First-principles data

| Compound | Symmetry | Theory | Remark | Result | measured |
|---|---|---|---|---|---|
| Ni6Cu5Al | Immm | r²SCAN | - | unscreened plasma frequency 4.80 eV; root-mean-square Fermi velocity 4.04 ×10⁵ m/s; product of resistivity and mean free path 9.41 ×10⁻¹⁶ Ω m²; ω_p,min 4.47 eV; maximum plasma frequency 5.00 eV; ρλ along the most favorable axis 8.56 ×10⁻¹⁶ Ω m² | - |
| triclinic lithium protactinium molybdenum oxide (Li2PaMoO6) | P-1, triclinic | r²SCAN | - | conduction-band effective mass at 26° from [11−1] 3.0 m0; electron effective mass along a direction 16° from [001] 5.5 m0; electron effective mass at 17° from the normal to the ac plane 8.9 m0 | - |
| monoclinic LuRb2Si4O10F | P21/m, monoclinic | r²SCAN | - | atomic volume 15.2 Å^3/atom | volume 15.16 Å³/atom (298 K, diffraction) |
| monoclinic WNi2Rh2 intermetallic | C2/m, monoclinic | r²SCAN | - | Ni–Ni nearest-neighbor distance 2.54 Å; W–Ni nearest-neighbor distance 2.58 Å; Rh–Rh nearest-neighbor distance 2.60 Å | - |
| TiCu4Au | F-43m | r²SCAN | - | dip position in the reflection spectrum 410 nm; reflectance at the dip 52 % | - |
| monoclinic Nd5O10Te2Cl3 | C2/m, monoclinic | HSE | 4f levels left out | calculated bandgap energy 4.78 eV | - |
| tetragonal thallium americium molybdenum oxide (TlAmMo2O8) | P4/nnc, tetragonal | r²SCAN | - | electron DOS mass m_de 1.7 m0; 300 K effective density of conduction-band states N_C 5.5e+19 cm^-3; ΔE to next CB (same spin) 0.18 eV; energy distance to the bottom of the conduction band of opposite spin 1.58 eV; valence-band density-of-states effective mass 25 m0; VB effective density of states at 300 K 3.1e+21 cm^-3 | - |
| monoclinic barium rhodium oxide (Ba2Rh3O8) | C2/m, monoclinic | r²SCAN | - | conduction-band effective mass at 2° from the a axis 5.9 m0; electron m* (∥ b) 7.2 m0; electron effective mass m_e* at 2° from the (001) normal 12 m0 | - |